Simulation summary

r²SCAN+rVV10 predicts that hexagonal boron nitride (BN) (No. 187) (under biaxial strain of -1% in the (0001) plane) has a volume of 8.6 Å³/atom. Experiment gives unstrained BN (F-43m) a volume of 5.91 Å³/atom (diffraction).

rev-vdW-DF2 gives Mo2S2SeTe (P3m1) (-2% biaxial strain in the (0001) plane) a lattice constant a of 3.228 Å, a lattice constant c of 13.12 Å, a density of 6.485 g/cm³, a mean distance to the nearest neighbour of 2.481 Å, a shortest distance from Se to its first shell of neighbours of 2.530 Å and a longest distance from Se to its first shell of neighbours of 2.530 Å.

PBE predicts that trigonal AlB3N4 (No. 156) (under biaxial strain of +2% in the (11-20) plane) has a mean electron effective mass of 0.81 m_e.

rev-vdW-DF2 gives BAs (P63/mmc) (+1.5% uniaxial strain along [11-20]) a lattice constant a of 3.394 Å, a density of 3.807 g/cm³, a mean distance to the nearest neighbour of 1.959 Å, a shortest distance from As to its first shell of neighbours of 1.959 Å, a longest distance from As to its first shell of neighbours of 1.974 Å and a mean transverse strain of -0.227 %. When unstrained BAs (F-43m) is measured, the density is 5.22 g/cm³.

PBE gives an atomically thin sheet of gallium monoselenide (GaSe) (+1.5% in-plane uniaxial strain perpendicular to the shortest lattice vector) an electron affinity of 4.10 eV.

MACE-MPA-0 (machine-learned potential) predicts that tetragonal Ru-Al compound RuAl2 (No. 139) (uniaxial [100] strain of -0.5%) (remark: without LO-TO splitting) has a highest zone-center phonon frequency of 420 cm-1.

LDA predicts that nickel (Ni) has a density of states within about 0.2 eV of the Fermi level of 1.613 states/eV per atom, a mean Fermi velocity of 2.953 10⁵ m/s, a spin polarisation near the Fermi level of -79.20 % and a largest spin moment on one atom of 0.616 μB. In the lab, it shows an ordered moment of 0.6 μB (for Ni, reduced to saturation at 0 K).

revPBE predicts that trigonal ordered Ge0.25Si0.75C (No. 156) (under an applied pressure of 10 GPa) has a calculated band gap of 1.17 eV.

HSE06 gives SiGe2P4 (P21/m) a calculated band gap of 0.19 eV.

PBEsol predicts that hexagonal Mn-Ga-Sn compound Mn6GaSn (No. 187) (uniaxial [0001] strain of -0.8%) has a lattice constant a of 5.241 Å, a lattice constant c of 4.134 Å, a density of 8.747 g/cm³, a mean distance to the nearest neighbour of 2.464 Å, a shortest distance from Ga to its first shell of neighbours of 2.591 Å and a longest distance from Ga to its first shell of neighbours of 2.626 Å.

rigid-ion Morse (force field) gives rhombohedral zinc titanium tin oxide Zn2TiSnO6 (No. 146) (uniaxial [0001] strain of +1.5%) a volume of 10.6 Å³/atom.

PBEsol gives thortveitite (scandium pyrosilicate) (No. 12) (under biaxial strain of +2% in the (001) plane) a volume of 11.7 Å³/atom. Measurements on unstrained Sc2Si2O7 (C2/m) find a volume of 11.47 Å³/atom (diffraction).

SevenNet-l3i5 (machine-learned potential) predicts that monoclinic ordered Cd0.5Zn0.5S0.25Se0.75 (No. 6) has a formation energy of -0.66 eV/atom.

GLLB-SC predicts that HfZrS4 (P-4m2) has a mean electron effective mass of 0.51 m_e.

r2SCAN gives orthorhombic cobalt copper indium antimonide CoCuInSb (No. 31) a density of states within about 0.2 eV of the Fermi level of 0.573 states/eV per atom.

PET-MAD-S 1.6 (machine-learned potential) predicts that trigonal K3BiSbCl9 (No. 156) (remark: without LO-TO splitting) has a highest zone-center phonon frequency of 311 cm-1.

PBE gives orthorhombic strontium manganese phosphide Sr3MnP3 (No. 64) a net magnetic moment of 0.00 μB/atom.

PET-MAD-S 1.6 (machine-learned potential) predicts that monoclinic ordered Ga0.5Al0.5P (No. 8) (under biaxial strain of +1.6% in the (001) plane) has a volume of 20.8 Å³/atom.

r2SCAN predicts that monoclinic sodium manganese tin oxide NaMnSn3O8 (No. 8) has a net magnetic moment of 0.31 μB/atom.

PBEsol gives trigonal ordered In0.5Ga0.5P0.5As0.5 (No. 156) a lattice constant a of 4.069 Å, a lattice constant c of 6.707 Å, a density of 5.015 g/cm³ and a mean distance to the nearest neighbour of 2.432 Å.

PBE+D3(BJ) predicts that tetragonal ordered GaTe0.6S0.4 (No. 139) (under an applied pressure of 4 GPa) has a calculated band gap of 0.00 eV.

r²SCAN+rVV10 gives rhombohedral magnesium diiodide (MgI2) (No. 166) a volume of 34.4 Å³/atom. When MgI2 (P-3m1) is measured, the volume is 34.18 Å³/atom (150 K, diffraction).

PBEsol predicts that Zn4S3Se (P3m1) has a bulk modulus of 75 GPa.

r2SCAN gives SrCaHfTiO6 (F-43m) (on the lattice of SrCaHfZrO6) (remark: doubtful) a hole mass (harmonic mean over directions) of 1.294 m_e.

PBEsol gives Ge2Si2C (R3m) (-2% biaxial strain in the (0001) plane) a density of states within about 0.2 eV of the Fermi level of 0.206 states/eV per atom and a mean in-plane stress, positive in tension of -3.452 GPa.

SevenNet-l3i5 (machine-learned potential) gives orthorhombic titanium molybdenum silicide TiMoSi2 (No. 25) (remark: doubtful: it relaxed to a cell whose proportions differ from the given one's by over 8%) a formation energy of -0.48 eV/atom.

LAK predicts that tetragonal Ta-Ti-Ru compound TaTiRu2 (No. 123) (under biaxial strain of +3% in the (100) plane) has a calculated band gap of 0.00 eV.

PBEsol predicts that monoclinic chromium molybdenum boride CrMoB8 (No. 12) (under biaxial strain of +1% in the (010) plane) has a density of states within about 0.2 eV of the Fermi level of 0.096 states/eV per atom, an energy relative to the unstrained cell of 3.660 meV/atom and a mean in-plane stress, positive in tension of 7.690 GPa.

PBE gives orthorhombic niobium manganese phosphide NbMnP (No. 62) a net magnetic moment of 0.36 μB/atom.

MACE-MPA-0 (machine-learned potential) predicts that tetragonal Cu2CN2 (No. 139) (under biaxial strain of -2.25% in the (100) plane) has a lowest optical phonon at the zone centre (negative if imaginary) of -145.2 cm⁻¹.

PET-OMat-S (machine-learned potential) predicts that elemental rhodium (Rh) has a bulk modulus of 244 GPa. In experiments on it, the bulk modulus is 266.5 GPa (300 K).

r²SCAN+rVV10 predicts that orthorhombic ordered W0.25Mo0.75S2 (No. 25) (remark: doubtful: it includes the strain energy of another functional's geometry) has a formation energy of -1.04 eV/atom.